{"compound": "HfSnO4", "space_group": "P2_1/m", "system": "P21/m order with 60% unlike pairs", "method": "LDA", "cell volume per atom [Å^3/atom]": 11}
{"compound": "ordered In0.75Al0.25Sb0.75As0.25", "space_group": "Pm", "system": "+2.4% uniaxial strain along [010]", "method": "MACE-MPA-0 (machine-learned potential)", "energy difference ΔE with respect to the unstrained lattice [meV atom⁻¹]": 2.898, "uniaxial stress (+ tensile, − compressive) [GPa]": 1.179}
{"compound": "CuPt-ordered Ga2PAs", "space_group": "R3m", "system": "+1.5% uniaxial strain along [0001]", "method": "GFN1-xTB (tight binding)", "lowest zone-centre optic mode frequency (negative when imaginary) [cm^-1]": 60.54}
{"compound": "Ga7N6As", "space_group": "R3m", "method": "LDA", "remark": "doubtful", "density of electronic states g(E) within roughly 0.4 eV on either side of the Fermi level [states/eV per atom]": 0.115}
{"compound": "VMo3N4", "space_group": "P2/m", "method": "PET-MAD-S 1.6 (machine-learned potential)", "ΔH_f [eV/atom]": -0.7}
{"compound": "ordered GaTe0.5Se0.5", "space_group": "R-3m", "system": "+2% biaxial strain in the (11-20) plane, other dimensions held", "method": "PBEsol", "calculated E_gap [eV]": 0.0, "expt.": "GaTe0.5Se0.5 (alloy, monoclinic, C2/m): band gap = 1.8 eV (nanostructure, photoluminescence)"}
{"compound": "ordered Mg0.5Zn0.5O", "space_group": "Pmn2_1", "system": "-0.8% biaxial strain in the (001) plane", "method": "PBE", "a [Å]": 3.275, "lattice constant b [Å]": 5.628, "c [Å]": 5.283, "calculated density [g/cm3]": 4.149, "mean nearest-neighbor separation [Å]": 1.983, "d_min(Mg–first shell) [Å]": 1.978}
{"compound": "VHf2NbO8", "space_group": "Cmm2", "method": "MACE-MPA-0 (machine-learned potential)", "lowest zone-centre optic mode frequency (negative when imaginary) [cm^-1]": 69.64}